DFT results

formula & space group & case & functional & remark & result & lab value \\
\hline
Mg$_{4}$SSe$_{2}$Te & I$\bar{4}$2m, no. 121 & - & MACE-MPA-0 (machine-learned potential) & - & elastic stiffness c44 25.18 GPa; maximum zone-centre vibrational frequency of the computational cell 299.0 cm⁻¹ & - \\
TaVCo$_{6}$ & Cmme, no. 67 & SL with (m, n) = (2, 2) & MACE-MPA-0 (machine-learned potential) & - & enthalpy of formation -0.12 eV/atom & - \\
MnBi$_{2}$Te$_{4}$ & - & two-dimensional structure & PBE+D3(BJ) & - & unit-cell edge length a 4.260 Å; average nearest-neighbor distance ⟨d$_{NN}$⟩ 2.968 Å; thickness t measured between outermost atomic centres 10.85 Å & - \\
AlGaPAs & P3m1 & 3 + 3 superlattice & MACE-MPA-0 (machine-learned potential) & - & volume per atom 22.1 Å³/atom & - \\
NiFe & P$\bar{6}$m2, no. 187 & - & PW91 & - & DOS within ~0.4 eV of E$_{F}$ 1.044 states/eV per atom; near-E$_{F}$ spin polarization -43.66 %; maximum local spin moment 2.472 Bohr magnetons & NiFe (alloy, Fm-3m): ordered moment 2.6 μB (for Fe, neutron diffuse scattering) \\
fcc Ru & - & - & r2SCAN & - & DOS within ~0.4 eV of E$_{F}$ 1.039 states/eV per atom; direction-averaged Drude plasma frequency 10.73 eV; directionally averaged resistivity–mean free path product 3.518 10⁻¹⁶ Ω m² & Ru (P63/mmc): product of resistivity and mean free path 5.06 10⁻¹⁶ Ω m² (film, by Fuchs' model, Fuchs-Sondheimer fit of resistivity against thickness) \\
RuPtNi$_{2}$Si$_{4}$ & Pm, no. 6 & - & LDA & - & DOS within ~0.4 eV of E$_{F}$ 0.316 states/eV per atom & - \\
In2Ga2AsSb3 & Pmm2 & - & MACE-MPA-0+D3(BJ) (machine-learned potential) & - & bulk modulus B$_{0}$ 50 GPa & - \\
GaAlN2 & P3m1 & - & PBEsol & - & unit-cell edge length a 3.146 Å; c lattice constant 5.096 Å; crystal density 4.741 g/cm3; average nearest-neighbor distance ⟨d$_{NN}$⟩ 1.909 Å; mean interatomic distance between gallium and its 4 nearest neighbouring atoms 1.940 Å & - \\
CdBr$_{2}$ & - & two-dimensional structure, 2L, θ = 180°, Br atop Br & HSE06 & - & calculated band gap 4.33 eV & - \\
SrCd2As2 & P-3m1 & - & r2SCAN & - & crystal density 5.914 g/cm3; average nearest-neighbor distance ⟨d$_{NN}$⟩ 2.824 Å; unit-cell edge length a 4.483 Å; c lattice constant 7.457 Å; mean interatomic distance between strontium and its 6 nearest neighbouring atoms 3.194 Å & a = 4.46, c = 7.42 Å \\
LiScSeS & P$\bar{6}$m2, no. 187 & SL with (m, n) = (1, 1) & PBE & - & electron effective mass 1.01 m_0 & - \\
ZrSnSSe$_{3}$ & P3m1, no. 156 & SL with (m, n) = (2, 2) & PBE+D3(BJ) & - & volume per atom 24.3 Å³/atom & - \\
AlInGa2N2As2 & No. 6 & 1/1 superlattice & MACE-MPA-0 (machine-learned potential) & - & enthalpy of formation -0.29 eV/atom & - \\
Cd$_{4}$AsPCl$_{2}$ & Pm, no. 6 & SL with (m, n) = (2, 2) & PBE & - & calculated band gap 0.00 eV & - \\
In$_{3}$GaTeSeS$_{2}$ & P3m1, no. 156 & SL with (m, n) = (2, 2) & PET-OMat-S+D3(BJ) (machine-learned potential) & - & volume per atom 28.0 Å³/atom & - \\
PdBrCl & R3m, no. 160 & SL with (m, n) = (1, 1) & vdW-DF-cx & - & maximum zone-centre vibrational frequency of the computational cell 211.1 cm⁻¹ & - \\
Ag2GaAlS4 & I-4 & - & PBE+D3 & - & calculated band gap 1.45 eV & - \\
HfZrPd$_{2}$Sn$_{2}$ & P$\bar{4}$m2, no. 115 & SL with (m, n) = (1, 1) & PET-OMat-S (machine-learned potential) & - & volume per atom 21.6 Å³/atom & - \\
TiVGe2 & Immm & - & PET-OMat-S (machine-learned potential) & - & arithmetic mean of the Voigt and Reuss shear moduli 40.24 GPa; modulus of elasticity (Hill average) 109.3 GPa; maximum zone-centre vibrational frequency of the computational cell 307.1 cm⁻¹; Hill-averaged Poisson ratio 0.358; polycrystalline P-wave velocity 5.255 km/s; S-wave velocity of the polycrystalline material 2.471 km/s & - \\
Pt3Se4Te2 & - & sheet, two layers, parallel, Se over Pt & LDA & doubtful & DOS within ~0.2 eV of E$_{F}$ 0.278 states/eV per atom & - \\
PtSe$_{2}$ & - & two-dimensional structure & PBE & - & calculated band gap 1.43 eV & - \\
ZrC & P63mc & - & PBEsol & doubtful: it includes the strain energy of another functional's geometry & enthalpy of formation -0.34 eV/atom & ZrC (cubic, Fm-3m): formation enthalpy -202 kJ/mol (298 K) \\
W$_{2}$CrMoN$_{4}$ & P$\bar{6}$m2, no. 187 & SL with (m, n) = (2, 2) & MACE-MPA-0 (machine-learned potential) & - & enthalpy of formation -0.35 eV/atom & - \\